Calculated properties

- ZnMg5O6 [P2/m, No. 10], [001]–[100] shear strain: +1.5%: HSE06 calculated minimum direct band gap 5.379 eV
- Ga3AsSb2 [P3m1, No. 156]: PBE atomic volume 28 Å3/atom
- lanthanum copper oxysulfide [P4/nmm, No. 129], +2% biaxial strain parallel to (001): HSE06 calculated energy gap 2.9 eV [observed: unstrained LaCuOS (tetragonal, P4/nmm): band gap = 3.14 eV (direct)]
- Ti2CaBaO6 [R3m, No. 160]: r2SCAN electron effective mass 1.09 m0
- Al2Ta5TiC4 [P3m1, No. 156]: LDA atomic volume 13 Å3/atom
- CuAl2 [I4/mmm, No. 139], under 12 GPa: PBEsol lattice constant a 2.680 Å, length of lattice vector c 10.86 Å, calculated density 5.001 g/cm³, mean nearest-neighbour distance 2.540 Å, smallest first-neighbour distance of aluminum 2.540 Å, distance from Al to its farthest first-shell neighbor 2.791 Å [observed: CuAl2 (θ', tetragonal, I4/mmm) at ambient pressure: a = 4.04, c = 5.8 Å (precipitate in Al-Li alloys); CuAl2 (θ, I4/mcm) at ambient pressure: density = 4.36 g/cm³]
- InAgPdRe [F-43m, No. 216], under 4 GPa: PBEsol density of states at the Fermi level 0.637 states/eV per atom, Fermi velocity averaged over the Fermi surface 3.927 10⁵ m/s, spin polarization ratio near the Fermi energy -7.35 %
- TiGe [F-43m, No. 216]: PBE atomic volume 25 Å3/atom
- monoclinic hafnia: MACE-MPA-0 (machine-learned potential) shear modulus (VRH average) 92.19 GPa, Young's modulus (Voigt–Reuss–Hill average) 240.7 GPa, ΔE relative to P42/nmc -46.70 meV/atom, isotropic Poisson ratio (VRH) 0.305, longitudinal sound velocity vl (polycrystalline) 5.759 km s⁻¹, transverse sound velocity vt of the polycrystalline aggregate 3.050 km s⁻¹ [observed: shear modulus = 109.2 GPa (powder, sonic resonance at room temperature), Young's modulus = 240 GPa (monoclinic, 298 K); HfO2 (phase not stated): Poisson's ratio = 0.25 (bulk value)]
- ReSnS2Se2, freestanding sheet: LDA WF 5.4 eV
- GeSi2O6 [C222, No. 21], +1.6% biaxial (010) strain at constant perpendicular cell length: PBEsol electron effective mass 0.53 m0
- BiPd [P63/mmc, No. 194]: PBE atomic volume 23 Å3/atom [observed: volume = 22.04 Å³/atom (diffraction)]